Computed values

Task: estimate the r²SCAN result for the (201) surface of Zr2Co2In (P4/mbm).
Answer: surface energy 1.76 J/m²

Q: What does r²SCAN give for V3Ti (Fm-3m, cubic)?
A: The density is 5.59 g/cm³, the cohesive energy is 4.67 eV/atom and the states at Fermi level is 1.18 per eV per atom.

Task: estimate the r2SCAN+U result for FeMn23O32 (P-1, triclinic).
Answer: bulk modulus 145 GPa

Q: What does r2SCAN+U give for ZnCuP2O7 (C2, monoclinic)?
A: The energy of formation is -2.09 eV per atom.

Task: estimate the r²SCAN result for Sn3FeMn2 (Cmmm, orthorhombic).
Answer: shear modulus 49 GPa and Young's modulus 121 GPa

Q: What does LAK give for Zn4CsP3 (P4/mmm, tetragonal)?
A: The energy of formation is -0.47 eV per atom.

Q: What does r²SCAN give for ThSe (Fm-3m, cubic)?
A: The energy of formation is -1.72 eV per atom.

Q: What does HSE06 give for InPrO3 perovskite (remark: 4f levels left out)?
A: The theoretical band gap is 4.28 eV.

Q: What does r²SCAN give for Cr2Ta2C3 (R-3m, rhombohedral)?
A: The volume is 11.2 Å³ per atom.

Task: estimate the r2SCAN+rVV10 result for zinc-blende CdSe (F-43m).
Answer: volume 28.4 Å³ per atom
As measured, CdSe (P63mc) has a volume of 28.05 Å³/atom (diffraction).

Q: What does r2SCAN+rVV10 give for Pb2K2Se3 (C2/c, monoclinic)?
A: The volume is 33.0 Å³ per atom.

Task: estimate the r2SCAN+rVV10 result for InNa2Cl5 (Cmcm, orthorhombic).
Answer: volume 27.7 Å³ per atom